HSE06@PBE predicts that the (110) surface of SnSiGe2 (space group I-42d) (6.3 Å film, hydrogen-capped) has an E$_{vac}$ − E$_{CBM}$ of 3.22 eV.
optB86b-vdW gives an atomically thin sheet of CdGeSe$_3$ (space group R3m) (2L) a density of states within about 0.2 eV of the Fermi energy of 0.588 states/eV per atom.
HSE06@PBE gives the (10$\bar{1}$0) face of wurtzite aluminum phosphide (thickness t = 10.0 Å) an ionization potential (IP) of 6.16 eV.
MACE-MPA-0 (machine-learned potential) gives Pd2GeSi (space group Pmc21) a lowest zone-centre optic mode frequency (negative when imaginary) of 78.52 cm⁻¹.
GLLB-SC predicts that GaBSbP (space group I2$_1$2$_1$2$_1$) (remark: doubtful: the gap is so narrow that the bands may be inverted) has a hole effective mass m$_h$* harmonically averaged over directions of 0.188 m0.
HSE06@PBE gives the (010) surface of BeZnSTe (space group Cm) (5.8 Å film) a calculated lowest direct band-gap energy E$_{dir}$ of 2.645 eV.
PBE gives 1T-rhodium ditelluride (remark: doubtful: it includes the strain energy of another functional's geometry) a formation energy per atom of -0.26 eV atom⁻¹.
PBEsol gives the (100) surface of Zr2CN (space group P4/nmm) (9.8 Å film) an average nearest-neighbour interatomic distance of 2.213 angstrom, a film thickness (nucleus to nucleus) of 8.068 angstrom and a smallest interatomic separation of 2.137 angstrom.
TPSS gives an atomically thin sheet of ordered SnS$_{0.5}$Se$_{1.5}$ (space group Cm) (thickness 1 layer) (remark: doubtful) an ionization potential (IP) of 6.10 eV.
PBEsol gives ordered TaAs$_{0.5}$P$_{0.5}$ (space group P$\bar{6}$m2) a lattice parameter a of 3.324 angstrom, a unit-cell parameter c of 6.780 angstrom, a ρ$_{calc}$ of 11.97 g/cm³, an average nearest-neighbour interatomic distance of 2.538 angstrom and a smallest interatomic separation of 2.516 angstrom.
PET-OMat-S (machine-learned potential) predicts that beta-cobalt has an atomic volume of 10.9 Å^3/atom. Measurements on it find a volume of 11.13 Å³/atom (diffraction).
PBE predicts that the (110) face of L21 AlRu$_2$Nb (thickness t = 6.6 Å) has a vacuum work function of 4.52 eV.
PBE gives a C dopant on a N site (C$_\text{N}$) (site 4 of 8) in GeSi$_2$N$_4$ (space group Pm) (sublattice concentration 1/16) a net spin magnetization integrated over the cell of 1 Bohr magnetons and a highest spin moment of any atom of 0.365 Bohr magnetons.
PBE+D3(BJ) gives cadmium iodide (space group R3m) a lattice parameter a of 4.249 angstrom, a unit-cell parameter c of 122.5 angstrom, a ρ$_{calc}$ of 5.717 g/cm³, an average nearest-neighbour interatomic distance of 3.001 angstrom and an average interlayer distance d of 6.805 angstrom. In the lab, it shows a = 4.24, c = 123.03 Å (diffraction). In the lab, CdI2 (α (C6), P-3m1) shows a density of 5.67 g/cm³.
PBEsol gives copper cobalt sulfide (space group I4$_1$/amd) a density of states within about 0.4 eV of the Fermi energy of 0.457 states/eV per atom.
MACE-MPA-0+D3(BJ) (machine-learned potential) gives an atomically thin sheet of ZrSSe (space group P3m1) (thickness 1 layer) a cleavage energy E$_{cl}$ of 0.44 J/m².
PBE gives CoIrGeSi (space group P2$_1$) a lattice parameter a of 4.705 angstrom, a b-axis length of 4.649 angstrom, a unit-cell parameter c of 4.779 angstrom, a ρ$_{calc}$ of 11.18 g/cm³, an average nearest-neighbour interatomic distance of 2.393 angstrom and a conventional-cell β of 90.87 degrees.
PBE gives WRuO4 (space group Cmmm) a density of states within about 0.4 eV of the Fermi energy of 0.496 states/eV per atom, a shear modulus (VRH average) of 103.5 GPa, an E$_{Hill}$ of 273.1 GPa and a ν (Hill average) of 0.319.
EAM (force field) predicts that the (010) surface of FeCo2Pt (space group C2/m) (6.4 Å film) has an E$_{surf}$ of 2.58 J/m².
r2SCAN gives the neutral Si vacancy (V$_\text{Si}$) (next to 3 Si and 1 Sn) in Si$_3$Ge$_2$Sn (space group P3m1) (supercell size: 24 atoms, reference: pure elements) (remark: doubtful: it includes the strain energy of another functional's geometry) an energy of formation of 1.66 eV.
PBEsol+D3(BJ) gives the (11$\bar{2}$0) face of alpha-sodium aluminate (thickness t = 4.3 Å) (remark: doubtful: it includes the strain energy of another functional's geometry) an E$_{surf}$ of 2.35 J/m².
mBJ gives ZnHgCdTe$_3$ (space group P3m1) a calculated widest gap in the density of states around E$_F$ of 1.018 eV and a calculated energy gap between occupied and unoccupied states of 1.018 eV.
PBEsol predicts that a Pb dopant on a Ga site (Pb$_\text{Ga}$) in ordered In$_{0.5}$Ga$_{0.5}$As$_{0.5}$Sb$_{0.5}$ (space group P3m1) (sublattice concentration 1/9) has a substitution energy of 0.71 eV.
PBEsol predicts that an atomically thin sheet of TiNiCl$_6$ (space group R3) (2L) has a net magnetization of 0.25 Bohr magnetons per atom.